| compound | symmetry | functional | result | experiment |
|---|---|---|---|---|
| K3SmGa3B12S12I | P6322 | r²SCAN-L | lattice parameter a 12.905 Å; cell parameter along the c axis 9.314 Å | a = 12.921, c = 9.318 Å (293 K, diffraction) |
| cubic AlAs | - | rVV10 | formation energy -0.50 eV/atom | formation enthalpy -116.3 kJ/mol (cubic, 298 K) |
| AlB2-type HfB2 | P6/mmm, No. 191 | vdW-DF2 | bulk modulus 232 GPa | bulk modulus 210 GPa (298 K, derived from measured Young's and shear moduli; common value for TiB2, ZrB2 and HfB2) |
| monoclinic Cu2GeS3 | - | revTPSS | isotropic shear modulus 30.8 GPa; polycrystalline elastic modulus E 81.4 GPa; isotropic Poisson's ratio 0.324; elastic modulus C11 129 GPa; elastic modulus C12 55.1 GPa; elastic modulus C13 47.9 GPa | - |